{"formula": "Cd2Ca2AsPCl2", "sg": "Pmm2", "xc": "PBE+D4", "volume [Å³ per atom]": 28}
{"formula": "ZnCdSn2O6", "sg": "R3", "xc": "DFT (PBEsol)", "volume [Å³ per atom]": 12}
{"formula": "L12 PdCu3", "xc": "DFT (PBEsol)", "volume [Å³ per atom]": 12, "experiment": "volume 12.56 Å³/atom (diffraction)"}
{"formula": "cuprite Cu2O", "xc": "DFT (r2SCAN)", "volume [Å³ per atom]": 13, "experiment": "volume 12.97 Å³/atom (diffraction)"}
{"formula": "HfTiO4", "sg": "P2/c", "xc": "DFT (PBEsol)", "volume [Å³ per atom]": 13}
{"formula": "Janus SnSSe", "xc": "rev-vdW-DF2", "volume [Å³ per atom]": 25}
{"formula": "TaPt3", "sg": "Pmmn", "xc": "DFT (PBEsol)", "volume [Å³ per atom]": 15, "experiment": "volume 15.39 Å³/atom (diffraction)"}
{"formula": "LuYO3", "sg": "P3m1", "xc": "DFT (PBE)", "volume [Å³ per atom]": 13}
{"formula": "dhcp Co", "sg": "P6_3/mmc", "xc": "MACE-MPA-0 (machine-learned potential)", "volume [Å³ per atom]": 11, "experiment": "Co (Fm-3m): volume 11.17 Å³/atom (diffraction)"}
{"formula": "YInSiGeO7", "sg": "P1", "xc": "DFT (PBE)", "volume [Å³ per atom]": 13}
{"formula": "ZrPtSi2", "sg": "Pmn21", "xc": "MACE-MPA-0 (machine-learned potential)", "volume [Å³ per atom]": 16}
{"formula": "Sc2MnS3", "sg": "Immm", "xc": "PET-OMat-S (machine-learned potential)", "remark": "not the ground state", "volume [Å³ per atom]": 18}